Calculated properties

Ti4GaSn (space group P-3m1), 2 + 2 superlattice | DFT-PBEsol | volume 16.7 Å³ per atom
Mo (space group Im-3m) | EAM (force field) | volume 15.6 Å³ per atom [measured: volume = 15.59 Å³/atom (diffraction)]
orthorhombic Al₄PAs₂Sb (space group No. 38) | PET-OMAD-S+D3(BJ) (machine-learned potential) | volume 23.0 Å³ per atom
trigonal Sb₂TaNbC₄ (space group No. 156), (2+2) SL | PBE+D3(BJ) | volume 17.6 Å³ per atom
monoclinic Hf₂ZrCBN (space group No. 6), (1+1) SL | DFT-PBEsol | volume 12.5 Å³ per atom
tetragonal Li₂SrTaNbO₇ (space group No. 123), (2+2) SL | DFT (LDA) | volume 11.5 Å³ per atom
tetragonal Sr₂ZrTiO₆ (space group No. 123), (1+1) SL | rigid-ion Morse (force field) | volume 13.3 Å³ per atom
orthorhombic BaSrPt₂Al₂ (space group No. 25), (1+1) SL | DFT-PBEsol | volume 25.5 Å³ per atom